compound & space group & system & measured & functional & remark & result \\
\hline
Pt3Si2 & Cmcm & - & - & PW91 & - & density of states within about 0.4 eV of the Fermi level 0.323 states/eV per atom \\
SiGe5C6 & P31m & - & - & LDA & - & calculated band gap 2.32 eV \\
ordered Si₀.₈₇₅Ge₀.₁₂₅ & P4̄3m & - & - & GFN1-xTB (tight binding) & - & volume 22.3 Å³/atom \\
ordered NiGe₀.₅Si₀.₅ & Pmc2₁ & (010) face, 5.7 Å film & - & PBE & - & density of states within about 0.2 eV of the Fermi level 0.650 states/eV per atom \\
InBi₂SbTe₆ & - & P_Te (site 2 of 6) in a sheet, 1 in 12 & - & MACE-MPA-0 (machine-learned potential) & - & substitution energy 0.92 eV \\
Co-Cu compound CoCu & R3̄m & - & - & PET-OMat-S (machine-learned potential) & - & volume 11.3 Å³/atom \\
In₇As₄Sb₃ & P1 & Ga_In (site 2 of 4), 1 in 14 & - & r²SCAN & - & substitution energy 0.08 eV \\
MnPS₃ & C2/m & atomically thin sheet, 1 layer & - & rev-vdW-DF2 & not the ground state & formation energy -0.40 eV/atom \\
L21 AlRu₂Nb & - & V_Nb×, 32-atom cell, from the pure elements & - & r²SCAN & - & formation energy 5.13 eV \\
HfS3 & P21/m & sheet, 2 layers & HfS3 (monoclinic ZrSe3-type, P21/m): smallest direct gap = 2.3 eV (nanostructure, UV-vis-NIR absorption) & PBE0@PBE & - & calculated smallest direct gap 2.733 eV \\
platinum molybdenum telluride (PtMo₃Te₈) & Pmm2 & - & - & rVV10 & - & lattice constant a 3.611 Å; lattice constant b 14.13 Å; lattice constant c 6.324 Å; density 7.739 g/cm³; mean distance to the nearest neighbour 2.768 Å; mean distance from Te to its 3 nearest neighbours 2.783 Å \\
Cu2O & Pn-3m & - & band gap = 2.0 eV (cuprite) & HSE06 & - & calculated widest gap near the Fermi level 2.101 eV; calculated gap between filled and empty levels 2.101 eV \\
MoSSe & - & Mo_Se× in a sheet, 36-atom cell & - & HSE06 & doubtful & ionization potential 6.08 eV \\
AlB₅N₆ & Cm & V_N× (site 1 of 6), 36-atom cell & - & rVV10 & - & net spin moment of the cell 1 μB; largest spin moment on one atom 0.061 μB \\
tantalum silicide (Ta₂Si) & I4/mcm & - & - & PBE & - & density of states within about 0.4 eV of the Fermi level 0.598 states/eV per atom \\
GaInSSe & R3m & atomically thin sheet, 4 layers & - & PBE+D3 & - & calculated band gap 0.39 eV \\
tausonite (TiSrO₃) & - & - & band gap = 3.2 eV (powder, photoelectrochemical photocurrent spectrum) & SCAN & - & calculated band gap 2.34 eV \\
PbSi₂Ge₃ & Imm2 & - & - & PBEsol & - & lattice constant a 4.069 Å; lattice constant b 12.25 Å; lattice constant c 5.824 Å; density 5.507 g/cm³; mean distance to the nearest neighbour 2.448 Å; shortest distance between two atoms 2.402 Å \\
ordered Sc₀.₇₅In₀.₂₅N & R3̄m & (112̄0) face, 8.1 Å film & - & optB88-vdW & - & electron affinity 3.51 eV \\
PbSiS₃ & R3c & Bi_Si, 12.5% Bi & - & PBEsol & - & lattice constant a 6.657 Å; lattice constant c 20.98 Å; mean distance from the doped site to its 3 nearest neighbours 2.571 Å; change in volume per atom 0.522 % \\
ordered SnSe₁.₇₅S₀.₂₅ & P1 & - & - & PBEsol & - & electron effective mass 0.17 m_e \\
lithium strontium lead nitride (Li₂SrPbN₂) & Fmmm & - & - & PBE & - & volume 17.8 Å³/atom \\
ordered Zn₀.₅Hg₀.₅Te & P4̄m2 & - & - & Stillinger-Weber (force field) & - & volume 30.9 Å³/atom \\
AlGa₂AsSb₂ & - & (010)-cut slab, about 9 Å thick ({100} on the underlying tetragonal axes), with P for the outermost As & - & LDA & - & ionization potential 4.84 eV \\